DFT results

DFT-r2SCAN gives NbAu3 (P63/mmc) an average volume per atom of 17.6 A^3/atom.
DFT-r2SCAN predicts that Sr2NiCuSb2 (P-6m2) (remark: without LO-TO splitting) has an ω_max(Γ) of 208 cm^-1.
PET-MAD-S 1.6 (machine-learned potential) predicts that Ga3AlNAs3 (Pmm2) has a lowest optical phonon frequency at Γ (imaginary shown as negative) of 72.71 cm^-1.
HSE12s gives WCu5 (C2/m) an average volume per atom of 12.7 A^3/atom.
TPSS gives alpha-B (R-3m) (-0.75% uniaxial strain along [11-20]) a calculated E_gap of 1.48 eV. Experimentally, unstrained B (phase not stated) has a band gap of 1.45 eV.
DFT (LDA) predicts that tetrataenite (NiFe) (biaxial ε∥ = +0.5%, (110) plane) has a net magnetic moment μ of 1.61 μ_B/atom. Experiment gives unstrained NiFe (alloy, Fm-3m) a saturation moment per atom of 1.64 μB (magnetic induction).
r2SCAN+D3(BJ) gives ZrMo2S8 (C2/m) a lowest optical phonon frequency at Γ (imaginary shown as negative) of 53.72 cm^-1.
r2SCAN+rVV10 predicts that Ga3AlN2P2 (P3m1) (remark: doubtful: it includes the strain energy of another functional's geometry) has a heat of formation of -0.49 eV per atom.
optB88-vdW gives Sc2In2AlN5 (R-3m) (at 3 GPa) a calculated minimum direct energy gap of 1.727 eV.
DFT-PBEsol predicts that Ta2VSi2 (P4/mbm) has an incompressibility of 218 GPa.
DFT-HSE06 predicts that PtNi5 (P-6m2) (biaxial ε∥ = +1.5%, (0001) plane) has an electronic density of states near the Fermi level (within about 0.2 eV) of 0.251 states/eV per atom, a spin polarization near the Fermi level of 5.41 % and a largest local spin magnetic moment μ_spin of 1.328 μB.
DFT-r2SCAN gives Ga4AlP3As2 (R3m) (-3% biaxial strain in the (10-10) plane) an average volume per atom of 20.4 A^3/atom.
DFT-PBEsol predicts that In2BNP2 (Cm) (-0.75% uniaxial strain along [001]) has an average volume per atom of 16.8 A^3/atom.
DFT-PBEsol predicts that Cd2Zn2SeS3 (C2) has a direction-averaged hole mass mh (harmonic mean) of 0.290 m_e, a G_Hill of 23.78 GPa, a VRH-averaged elastic modulus E of 63.75 GPa, a Poisson's ratio (Voigt–Reuss–Hill average) of 0.340 and a polycrystalline longitudinal elastic wave velocity vl of 4.482 km/s.
DFT-HSE06 predicts that AlB2P3 (P3m1) has a cell parameter a of 3.393 Å, a length of lattice vector c of 8.593 Å, a ρ of 2.743 g/cm3, a mean nearest-neighbor separation of 2.023 Å, a shortest Al–X distance (X in the first shell) of 2.227 Å and a distance from Al to its farthest first-shell neighbor of 2.371 Å.
DFT (LDA) gives Sr3AgPd2Zn3Ga3 (Cm) (remark: doubtful: it includes the strain energy of another functional's geometry) a heat of formation of -0.42 eV per atom.